WMo2S2Te4 (space group #156), uniaxial [11-20] strain of +2% by rev-vdW-DF2 → computed E_gap 0.00 eV
Rb2MnCl4 (rubidium tetrachloromanganate(II)) (space group #139) by DFT-HSE06 → largest single-site spin moment (m_max) 4.570 μ_B [experiment: ordered moment = 4.4 μB (tetragonal, for Mn, 4.2 K)]
Ir3Ge (space group #221) by SevenNet-l3i5 (machine-learned potential) → lowest ω_opt(Γ) (< 0 if imaginary) 60.76 cm⁻¹
RaPdCl6 (space group #166) by BEEF-vdW → harmonic average of the effective mass of holes over crystal directions 2.014 m_e, Hill shear modulus 7.41 GPa, E_Hill 19.37 GPa, single-crystal elastic constant C11 18.61 GPa, single-crystal elastic constant C12 10.74 GPa
GeSc4Se7 (space group P-3m1) by rev-vdW-DF2 → computed min. direct gap 1.373 eV
Sc3CoIn (space group #194), uniaxial [1-100] strain of -2.4% by DFT-r2SCAN → ⟨ε_⊥⟩ 0.738 %
HfVW2N2 (space group #38) by optB86b-vdW → computed E_gap 0.00 eV
CsSn2Br5 (space group #140), uniaxially strained by +3% along [110], zero transverse strain by DFT-HSE06 → computed E_gap 3.21 eV [experiment: unstrained CsSn2Br5 (I4/mcm): optical gap = 3.3 eV (powder, diffuse reflectance)]
Li9NSe3 (space group #221) by MACE-MPA-0+D3(BJ) (machine-learned potential) → incompressibility 54 GPa
orthorhombic perovskite strontium molybdate(IV) (space group #74), uniaxial [001] strain of +0.75% by DFT-PBEsol (remark: doubtful) → density of states N(E) averaged over approximately E_F ± 0.2 eV 0.389 states/eV per atom
Ti2WMoCo8 (space group #156) by r2SCAN+rVV10 (remark: doubtful) → formation energy from the elements -0.09 eV/atom
RbHgTlCl6 (space group #149), in the unit cell of CsHgTlCl6 by r2SCAN+SOC → average electron effective mass 0.93 m_e
La3AsS3 (space group #11) by DFT-r2SCAN (remark: without LO-TO splitting) → maximum zone-center phonon frequency (no LO-TO splitting) 319 cm⁻¹
Y2BiO2 (space group I4/mmm) by vdW-DF → average volume per atom 21.3 Å3/atom
Ca2HfTiO6 (space group #87), P = 3 GPa by PBE0 → computed E_gap 5.39 eV
BaNiPb2 (space group #63), uniaxial [100] strain of -0.5% by PET-MAD-S 1.6 (machine-learned potential) → average volume per atom 28.3 Å3/atom
PbAl2ZrO6 (space group R32) by DFT-HSE06 → computed E_gap 3.24 eV
Cu2ZnGa2S5 (space group #8) by MACE-MPA-0+D3(BJ) (machine-learned potential) → Hill shear modulus 31.24 GPa, E_Hill 83.03 GPa, isotropic Poisson ratio (VRH) 0.329, longitudinal wave velocity of the polycrystalline aggregate 5.299 km/s, speed of sound (shear waves, polycrystal) 2.675 km/s, Debye temperature Θ_D from the average sound velocity 336.3 K
MoReS4 (space group P-3m1), at 1 GPa by r2SCAN+D3(BJ) → ΔV/V -1.987 %
CoNi7B4 (space group #38) by PET-OMat-S (machine-learned potential) → formation energy from the elements -0.27 eV/atom
Cu2GeSSe2 (space group Cmc21) by DFT-r2SCAN → average electron effective mass 0.07 m_e
Mn3Pt (space group #115), under biaxial strain of +1.5% in the (100) plane by MACE-MPA-0 (machine-learned potential) (remark: doubtful) → average volume per atom 13.6 Å3/atom [experiment: unstrained Mn3Pt (Pm-3m): volume = 14.08 Å³/atom (diffraction)]
Pt4CoRuCu8 (space group #10) by PBEsol+DMFT → largest long-lived d-shell local moment in the paramagnetic state 1.191 μ_B, max. d-shell μ_inst 1.736 μ_B, effective mass enhancement 2.069
BaCaAl4Se4Te4 (space group #21), uniaxial [010] strain of +0.75% by HSEsol → computed E_gap 2.81 eV